DFT results

B2NP [P-6m2, no. 187]
functional: LDA
direction-averaged hole mass mh (harmonic mean): 0.121 m_0

Ga-jadeite (NaGaSi2O6), uniaxial strain ∥ [010]: +0.75%
functional: PBE
a-axis lattice constant: 9.710 angstrom
unit-cell edge length b: 8.897 angstrom
lattice constant c: 5.339 angstrom
calculated density: 3.709 g/cm3
mean nearest-neighbor separation: 1.742 angstrom
shortest Ga nearest-neighbour distance: 1.947 angstrom
lab value: NaGaSi2O6 (C2/c): a = 9.555, b = 8.701, c = 5.269 Å (single crystal, 295 K, single-crystal X-ray diffraction, on the paper's own axes)

Ti3Ni3Al2 [Pm, no. 6], uniaxial strain ∥ [001]: +2%
functional: PBEsol
density of electronic states g(E) within roughly 0.2 eV on either side of the Fermi level: 0.879 states/eV per atom
strain energy Es: 3.306 meV per atom
stress along the uniaxial loading direction (positive for tension): 3.868 GPa

SrHgPI [Pmm2, no. 25]
functional: r²SCAN+D3(BJ)-ATM
effective mass of electrons: 0.30 m_0

Fe4Co3Ni [Cmmm, no. 65], uniaxial strain ∥ [010]: +0.75%
functional: MEAM (force field)
atomic volume: 12 Å³/atom

ZrNb2TiSi4 [Pmm2, no. 25], under 2.5 GPa pressure
functional: PBE
largest Si–ligand distance in the first coordination shell: 3.006 angstrom
dilatation ΔV/V: -1.844 %

HfZrSe4 [P21/m]
functional: HSE06@PBE
calculated lowest direct band-gap energy E_dir: 1.636 eV

YSc2GaN4 [P4mm]
functional: PBE
lowest q = 0 optical phonon frequency ν_opt (minus sign if imaginary): -172.2 1/cm